{"formula": "niobium indium carbide", "sg": "R-3m, No. 166", "measured": "Nb2InC (P63/mmc): density = 8.3 g/cm³", "xc": "GGA-PBEsol", "density [g/cm³]": 8.13, "energy above competing phases [meV/atom]": 63, "states at Fermi level [per eV per atom]": 0.46}
{"formula": "Cd2Al6Te11", "sg": "C2", "xc": "r²SCAN+rVV10", "shear modulus [GPa]": 17, "Young's modulus [GPa]": 44}
{"formula": "AsGe2NaO12Sr2Y2", "sg": "I4_1/acd, No. 142", "xc": "HSE06", "calculated band gap [eV]": 4.96}
{"formula": "HgTe2", "sg": "P3_221, No. 154", "xc": "r²SCAN+rVV10", "magnetic moment [μB per atom]": 0.00}
{"formula": "PtW", "sg": "P2/m, No. 10", "xc": "GGA-PBEsol", "volume [Å³ per atom]": 15.2}
{"formula": "yttrium tetraboride", "sg": "P4/mbm, No. 127", "measured": "bulk modulus = 185 GPa (powder, high-pressure X-ray diffraction)", "xc": "r²SCAN", "bulk modulus [GPa]": 184}
{"formula": "OsPdRe3Ti5", "sg": "P4/mmm, No. 123", "xc": "r²SCAN", "magnetic moment [μB per atom]": 0.00}
{"formula": "BiTaMo2O11", "sg": "R3", "xc": "r²SCAN+rVV10", "calculated band gap [eV]": 2.16}